We ran r2SCAN on Sc₃C₂O (space group P3̄m1) and found that its calculated density is 3.95 g/cc, its E_hull (compound itself excluded from the hull) is 142 meV atom⁻¹ and its total DOS at the Fermi energy is 0.29 per eV per atom.

We ran r2SCAN on the (101) surface of (SF3)(BF4) (space group Pnma) and found that its surface energy per unit area is 0.05 J m⁻².

In experiments on Al2SiO5 (β), the density is 3.25 g/cm³. In experiments on Al2SiO5 (Pnma), the band gap is 9.1 eV (single crystal, XPS valence edge plus core-level electron energy loss onset). When Al₂SiO₅ (space group I4₁/amd) is calculated with HSE06, the theoretical minimum direct band gap is 7.63 eV, the calculated density is 3.39 g/cc and the E_hull (compound itself excluded from the hull) is 21 meV atom⁻¹.

When Cs₂Au₃ (space group Immm) is calculated with r²SCAN+rVV10, the minimum plasma energy ħω_p over all directions is 1.35 eV, the plasma frequency maximized over polarization directions is 4.61 eV, the ħω_p,a is 4.30 eV, the plasma energy along the b direction is 4.61 eV, the ωp,c is 1.35 eV and the root mean square Fermi velocity is 8.73 10⁵ m/s.

In experiments on BaCu2SnSe4 (Ama2), the volume is 26.37 Å³/atom (298 K, diffraction). When BaCu2SnSe4 (space group Ama2) is calculated with r²SCAN+rVV10, the mean atomic volume is 26.1 Å3/atom.

We ran r²SCAN with the gap of G0W0@r²SCAN, with independent particles on antiperovskite Mg₃BiN (gap: G0W0, wavelength: 365, period: 100, width: 30, height: 150) and found that its film n at 365 nm is 4.42 and its k (film, λ = 365 nm) is 1.70.

We ran r²SCAN+rVV10 on Ti₃Ru₂RhSiP₂ (space group Amm2) and found that its bulk modulus B0 is 230 GPa.

We ran r2SCAN on a (1 1 6)-oriented surface of LiBaGaP₂ (space group I4̄m2) and found that its surface energy per unit area is 0.62 J m⁻².